Calculated properties

r2SCAN shifted to the HSE06 gap predicts that Ca2ZnSi2O7 [P-421m] has a long-wavelength refractive index of 1.66, an electronic dielectric constant of 2.77, an index of refraction n for 589 nm light of 1.68, a double refraction at long wavelengths of 0.007, a birefringence at a wavelength of 589 nm of 0.007 and an Abbe number of 64. When Ca2ZnSi2O7 (P-421m) is measured, the refractive index is 1.669 (at 589 nm, in the basal plane).

r2SCAN+U gives BeCr2O4 [Pnma] a maximum spin moment within an atomic sphere of 2.46 μB, an average spin splitting in the highest 1 eV of occupied states of 0.017 eV, an average spin splitting within 1 eV above the conduction band minimum of 0.027 eV and an energy change from the most favourable altermagnetic order to the most favourable competing order of 0.6 meV per magnetic atom. Experimentally, BeCr2O4 (Pnma) has an ordered moment of 2.75 μB (for Cr, 4.2 K, Cr II site).